DFT results

| formula | symmetry | system | functional | remark | result | experimental value |
|---|---|---|---|---|---|---|
| VNbMo₂ | P2/m | with the lattice vectors of TaNbMo₂ | TPSS | - | density of states within about 0.2 eV of the Fermi level 0.816 states/eV per atom; mean Fermi velocity 4.788 10⁵ m/s | - |
| Na9Ga4 | Cmcm | -1.5% biaxial strain in the (001) plane | DFT (r2SCAN) | - | volume 25.2 Å³/atom | - |
| HfTiSi₂O₈ | Pm | (001) biaxial strain, ε = -3% | DFT (PBE) | - | theoretical band gap 1.79 eV | - |
| InGaAl2N4 | I-4 | at 10 GPa | DFT (PBEsol) | - | lattice constant a 4.490 Å; lattice constant c 8.898 Å; density 5.453 g/cm³; mean distance to the nearest neighbour 1.902 Å; shortest distance from In to its first shell of neighbours 2.100 Å; longest distance from In to its first shell of neighbours 2.100 Å | - |
| Fe₂CoPdNi₄ | Pmmm | - | EAM (force field) | - | volume 11.7 Å³/atom | - |
| Zn₂Hg₄S₃Te₃ | P3m1 | - | Stillinger-Weber (force field) | - | elastic constant C44 17.26 GPa | - |
| MgCl₂ | P4₂/mnm | (001) biaxial strain, ε = +1% | DFT (PBE) | - | electron effective mass 0.38 m_e | - |
| CdTe | Fm3̄m | with the lattice vectors of MnTe | PET-OMat-S (machine-learned potential) | without LO-TO splitting | highest zone-center phonon 135 cm-1 | unstrained CdTe (F-43m): highest zone-centre phonon 141 cm⁻¹ (Raman scattering) |
| GeSb2Te4 | I-4m2 | - | DFT (PBE) | - | formation energy -0.01 eV/atom | GeSb2Te4 (layered tetradymite-like, R-3m): formation enthalpy -79.14 kJ/mol (298 K, silver-saturated, extrapolated from 455-505 K, EMF of galvanic cells) |
| Ba3Cr2O8 | R-3m | - | DFT (PBE) | - | volume 16.2 Å³/atom | volume 15.74 Å³/atom (diffraction) |
| MnO₂ | P4₂nm | (001) biaxial strain, ε = -3% | SevenNet-l3i5 (machine-learned potential) | - | energy relative to the unstrained cell 16.56 meV/atom; mean in-plane stress, positive in tension -10.02 GPa | - |
| HfVO₄ | Pmn2₁ | - | DFT-LDA | doubtful | formation energy -3.29 eV/atom | - |
| NaLiCr₂F₈ | Immm | - | DFT (PBEsol) | - | lattice constant a 6.055 Å; lattice constant b 6.562 Å; lattice constant c 7.147 Å; density 3.344 g/cm³; mean distance to the nearest neighbour 1.929 Å; shortest distance from Cr to its first shell of neighbours 1.868 Å | - |
| YAlN₂ | R3̄m | - | PET-OMAD-S (machine-learned potential) | - | formation energy -1.42 eV/atom | - |
| W₃MoSe₆Te₂ | Pmm2 | +1% strain applied along the [001] axis | DFT-LDA | - | hole mass (harmonic mean over directions) 1.011 m_e | - |
| Cs₂SnF₆ | Fm3̄m | - | DFT (PBEsol) | - | volume 21.3 Å³/atom | - |